{"formula": "cinnabar (HgS)", "xc": "r2SCAN+D4", "atomic volume [A^3/atom]": 24.5, "experiment": "volume = 23.55 Å³/atom (diffraction)"}
{"formula": "delta-AuSn", "sg": "P63/mmc", "case": "-0.5% uniaxial strain along [0001]", "xc": "PET-MAD-S 1.6 (machine-learned potential)", "atomic volume [A^3/atom]": 22.9, "experiment": "unstrained AuSn (P63/mmc): volume = 22.35 Å³/atom (diffraction)"}
{"formula": "Hf2RhAu3", "sg": "P4mm", "case": "-0.5% uniaxial strain along [110]", "xc": "hybrid DFT (HSE06)", "atomic volume [A^3/atom]": 17.7}
{"formula": "BaSrCuGa", "sg": "R3m", "xc": "DFT (r2SCAN)", "atomic volume [A^3/atom]": 36.0}
{"formula": "ZrScRh10", "sg": "C2/m", "case": "-1.5% uniaxial strain along [100]", "xc": "DFT-PBEsol", "atomic volume [A^3/atom]": 14.3}
{"formula": "Cd3ZnS3Te", "sg": "P3m1", "xc": "PET-OMat-S (machine-learned potential)", "atomic volume [A^3/atom]": 26.9}
{"formula": "In2Al4Se3S3", "sg": "Cm", "xc": "r2SCAN+rVV10", "atomic volume [A^3/atom]": 25.2}
{"formula": "Pd3S", "sg": "Cmcm", "xc": "hybrid DFT (HSE06)", "atomic volume [A^3/atom]": 15.7}
{"formula": "NbV3O10", "sg": "Pm", "xc": "HSE06+D3(BJ)", "atomic volume [A^3/atom]": 12.5}
{"formula": "Lu4SnC2Sb", "sg": "P-6m2", "xc": "AM05", "atomic volume [A^3/atom]": 19.8}
{"formula": "Mg2Hf4CN", "sg": "P-3m1", "xc": "DFT-PBEsol", "atomic volume [A^3/atom]": 17.4}
{"formula": "CGe9Si2", "sg": "P3m1", "xc": "GFN1-xTB (tight binding)", "atomic volume [A^3/atom]": 22.0}
{"formula": "ZrNb2CN2", "sg": "I4/mmm", "xc": "DFT-PBEsol", "atomic volume [A^3/atom]": 11.2}
{"formula": "ordered CdSe0.5S0.5", "sg": "C2/m", "xc": "PET-OMat-S (machine-learned potential)", "atomic volume [A^3/atom]": 22.4}
{"formula": "KSrCO3F", "sg": "P-6m2", "case": "-1% biaxial strain in the (0001) plane", "xc": "DFT (r2SCAN)", "atomic volume [A^3/atom]": 15.8, "experiment": "unstrained KSrCO3F (P-6m2): volume = 16.07 Å³/atom (293 K, diffraction)"}
{"formula": "Ga2Al2TeS3Se2", "sg": "P1", "xc": "DFT-PBEsol", "atomic volume [A^3/atom]": 24.3}